r2SCAN run on Mg3Si4H4Br6 (space group P-3m1) finished: atomic volume = 23.2 Å^3/atom
LDA run on Ba2Co7As24 (barium cobalt arsenide) (space group #148) finished: atomic volume = 16.8 Å^3/atom
r2SCAN run on Ba8Ru4TaW3O24 (space group #221) finished: atomic volume = 13.2 Å^3/atom
r2SCAN+rVV10 run on dihafnium sulfide (space group #194) finished: atomic volume = 19.2 Å^3/atom
r2SCAN run on BaCa2H6 (space group P4/nmm) finished: atomic volume = 14.9 Å^3/atom
r2SCAN+rVV10 run on LiMg2AlTe4 (space group I-42m) finished: atomic volume = 31.8 Å^3/atom
r2SCAN run on TlHg2Nb3O10 (thallium mercury niobium oxide) (space group #156) finished: atomic volume = 13.8 Å^3/atom
r2SCAN+U run on Mn2Cr5SbO12 (space group #164) finished: atomic volume = 10.9 Å^3/atom
PBEsol run on KTi6N8 (space group P21/m) finished: atomic volume = 11.8 Å^3/atom
r2SCAN run on ScTa2C3 (scandium tantalum carbide) (space group #160) finished: atomic volume = 11.7 Å^3/atom
r2SCAN+rVV10 run on BiScO4 (bismuth scandium oxide) (space group #13) finished: atomic volume = 12.5 Å^3/atom
r2SCAN run on Ba6La3Cu6Ta3O25 (space group #65) finished: atomic volume = 13.3 Å^3/atom
r2SCAN run on ThSi2N4 (space group #62) finished: atomic volume = 10.6 Å^3/atom
HSE06 run on 2H-copper scandium oxide (space group #194) finished: atomic volume = 12.8 Å^3/atom; vs observed: volume = 12.79 Å³/atom (300 K, diffraction)
r2SCAN+rVV10 run on KZnP (potassium zinc phosphide) (space group #194) finished: atomic volume = 23.7 Å^3/atom; vs observed: volume = 24.48 Å³/atom (diffraction)
r2SCAN+rVV10 run on magnesium tetraboride (space group #62) finished: atomic volume = 8.8 Å^3/atom; vs observed: volume = 9.04 Å³/atom (diffraction)
PBEsol run on intermetallic Hf3Sn (space group #194) finished: atomic volume = 20.9 Å^3/atom
r2SCAN run on V2GeP3 (space group #8) finished: atomic volume = 14.4 Å^3/atom
r2SCAN run on LuAlO3 (space group Pnma) finished: atomic volume = 9.9 Å^3/atom
r2SCAN+rVV10 run on SrZn3S4 (strontium zinc sulfide) (space group #121) finished: atomic volume = 20.8 Å^3/atom
r2SCAN run on Y2NiRhAs2 (yttrium nickel rhodium arsenide) (space group #59) finished: atomic volume = 19.0 Å^3/atom
r2SCAN run on Ba4GeP4 (space group P-43n) finished: atomic volume = 31.7 Å^3/atom
r2SCAN run on intermetallic LaIn2 (space group #74) finished: atomic volume = 28.5 Å^3/atom
r2SCAN+D4 run on Bi2CdZnO4Cl2 (space group Pm) finished: atomic volume = 18.1 Å^3/atom